Computed values

At the r2SCAN+rVV10 level, In2SiS5 (P63/mmc) shows a calculated minimum direct energy gap of 0.94 eV.

According to r2SCAN+rVV10, monoclinic Hf2SnO5 (P21/c) has a calculated minimum direct energy gap of 2.49 eV.

According to HSEsol, monoclinic Ba3In2P4 (C2/c) has a calculated minimum direct energy gap of 1.76 eV, a calculated SOC-corrected band gap of 1.76 eV, a volumetric mass density of 4.82 g/cc and a formation energy ΔEcp relative to the most competing phases of -21 meV atom⁻¹.

According to DFT (r2SCAN), monoclinic Sc2B4O9 (Pc) (NSP calculation) has a calculated minimum direct energy gap of 4.31 eV.

At the hybrid DFT (HSE06) level, Ba4CoFeN4 (Cm) shows a calculated minimum direct energy gap of 1.34 eV and a volumetric mass density of 5.61 g/cc.

At the DFT (r2SCAN) level, hexagonal ScIn2N3 (P63mc) shows a calculated minimum direct energy gap of 1.19 eV.

At the DFT (r2SCAN) level, hexagonal sodium niobium oxide (NaNbO3) (P63/mmc) shows a calculated minimum direct energy gap of 2.23 eV. As measured, NaNbO3 (Pbcm) has a smallest direct gap of 4.45 eV (295 K, spectroscopic ellipsometry).

At the DFT (r2SCAN) level, orthorhombic BeAlO(PO4) (Pnma) shows a calculated minimum direct energy gap of 6.89 eV.

According to r2SCAN+rVV10, monoclinic LaInGa2O6 (C2/c) has a calculated minimum direct energy gap of 3.47 eV.

According to r2SCAN+U, triclinic Mg2CrWO6 (P1) has a calculated minimum direct energy gap of 1.41 eV.

At the hybrid DFT (HSE06) level, Cs4Cd5PdS8 (C2) shows a calculated minimum direct energy gap of 2.55 eV and a calculated SOC-corrected band gap of 2.42 eV.

According to r2SCAN+U+rVV10, cubic thallium manganese chloride has a calculated minimum direct energy gap of 4.34 eV.

At the hybrid DFT (HSE06) level, monoclinic aluminum oxide (Al2O3) (C2/m) shows a calculated minimum direct energy gap of 7.18 eV. Experimentally, Al2O3 (R-3c) has a band gap of 8.8 eV.

According to r2SCAN+rVV10, monoclinic TiRu2O7 (P21/c) has a calculated minimum direct energy gap of 0.29 eV.

At the hybrid DFT (HSE06) level, BaLa3Y2ScHfO12 (P-1) shows a calculated minimum direct energy gap of 6.01 eV and a calculated SOC-corrected band gap of 5.97 eV.

According to hybrid DFT (HSE06), NaFeO2 (R32) has a calculated minimum direct energy gap of 4.10 eV.